First-principles data

| Crystal | Space group | Case | Theory | Remark | Result | lab value |
|---|---|---|---|---|---|---|
| Na$_2$CdSnSe$_4$ | C2/m, monoclinic | (0 1 0) slab, 9.9 Å thick film | PBE0@PBE | - | ionisation energy 5.84 eV | - |
| ordered In$_{0.25}$Ga$_{0.75}$N | P$\bar{4}$3m, cubic | - | PET-MAD-S 1.6 (machine-learned potential) | - | ΔE$_f$ -0.49 eV per atom | - |
| ordered In$_{0.5}$Ga$_{0.5}$Sb | Cm, monoclinic | - | DFT (PBE) | without LO-TO splitting | highest-frequency Γ mode without LO–TO splitting 133 cm-1 | - |
| ordered Ga$_{0.5}$Al$_{0.5}$As | Cm, monoclinic | (0 1 0) slab, 10.0 Å thick film | HSE06@PBE | - | calculated band-gap energy 1.97 eV | - |
| ZrTiO4 | I-4m2 | neutral Zr vacancy, under -1% of biaxial strain in the (001) plane, 30-atom cell | DFT (PBEsol) | - | average outward displacement of the defect's nearest neighbors 0.162 Å; maximum host-atom displacement Δr$_{max}$ 0.524 Å | - |
| ScInAl$_2$O$_6$ | R3, rhombohedral | neutral point defect Al$_\text{In}$, 40-atom supercell, elemental reference states | DFT (PBE) | doubtful: it includes the strain energy of another functional's geometry | formation enthalpy -3.39 eV | - |
| MgCdZn$_2$O$_4$ | Amm2, orthorhombic | (0 1 0) slab, 11.8 Å thick film | DFT (PBEsol) | - | vacuum work function 5.53 eV | - |
| rock-salt ZrN | Fm-3m | (001) surface, 9.2 Å film | DFT (PBE) | - | vacuum work function 2.15 eV | ZrN (Fm-3m): work function = 3.9 eV |
| Nb$_3$VO$_8$ | Immm, orthorhombic | - | LAK | doubtful: it includes the strain energy of another functional's geometry | ΔE$_f$ -2.79 eV per atom | - |
| rhombohedral perovskite LaCoO$_3$ | - | - | DFT (LDA) | - | volume per atom 10.5 Å3/atom | LaCoO3 (Pm-3m): volume = 11.15 Å³/atom (diffraction) |
| Ta$_2$PdSe$_6$ | - | two-dimensional structure | DFT (PBEsol) | - | density of electronic states g(E) within roughly 0.4 eV on either side of the Fermi level 0.189 states/eV per atom | - |
| GaAlO$_3$ | R$\bar{3}$, rhombohedral | - | DFT (PBEsol) | - | ΔE$_f$ -2.55 eV per atom | - |
| CoB | Pnma, orthorhombic | point defect Fe$_\text{Co}$, x_Fe = 25% | DFT (PBEsol) | - | density of electronic states g(E) within roughly 0.4 eV on either side of the Fermi level 0.557 states/eV per atom; degree of spin polarisation around E$_F$ -31.08 %; total magnetization of the cell 0.875 μ_B; highest spin moment of any atom 0.856 μ_B | - |
| PbSnSSe | R3m, rhombohedral | (11$\bar{2}$0) slab, 12.6 Å thick film | hybrid DFT (HSE06) | - | calculated minimum direct energy gap 1.841 eV | - |
| WNb$_3$ | Pmmm, orthorhombic | point defect Ta$_\text{Nb}$ (site 2 of 3), in-plane biaxial strain of -0.8%, (100) orientation (pseudocubic {110}), 1-in-24 substitution | PET-OMat-S (machine-learned potential) | - | substitution energy 0.01 eV | - |
| CdZn$_4$STe$_4$ | Imm2, orthorhombic | - | DFT (PBE) | - | bulk elastic modulus 45 GPa | - |
| Si$_3$C | Imm2, orthorhombic | (1 1 0) slab, 16.1 Å thick film | Tersoff (force field) | - | surface energy per unit area 2.17 J m⁻² | - |
| Si$_2$CGe | Pmn2$_1$, orthorhombic | - | DFT (r2SCAN) | - | density of electronic states g(E) within roughly 0.2 eV on either side of the Fermi level 0.111 states/eV per atom | - |
| Bi$_2$Sb$_2$SeTe$_5$ | Pm, monoclinic | - | SevenNet-l3i5+D3(BJ) (machine-learned potential) | - | bulk elastic modulus 36 GPa | - |
| monoclinic ZrO$_2$ | - | (0 1 0) slab, 7.8 Å thick film | DFT (PBE) | - | E$_{vac}$ − E$_{CBM}$ 1.62 eV | ZrO2 (phase not stated): electron affinity = 2.4 eV |
| Ni$_2$AuAg | C2/m, monoclinic | - | DFT (PBE) | - | lowest zone-center optical phonon frequency (negative if imaginary) 103.3 cm-1 | - |
| L12 Ni$_3$Fe | Pm$\bar{3}$m, cubic | (1 1 1) slab, 4.0 Å thick film | EAM (force field) | - | surface energy per unit area 1.74 J m⁻² | - |
| Sr2TiNbO6 | P4/mmm | neutral O vacancy (next to 1 Nb and 1 Ti), 30-atom cell | DFT (PBEsol) | - | density of electronic states g(E) within roughly 0.4 eV on either side of the Fermi level 0.305 states/eV per atom | - |
| ordered InP$_{0.5}$Sb$_{0.5}$ | P3m1, trigonal | point defect Te$_\text{Sb}$, biaxial ε$_∥$ = +0.5% on (0001), doping level 1/9 | RPBE | doubtful: it includes the strain energy of another functional's geometry | substitution energy -0.03 eV | - |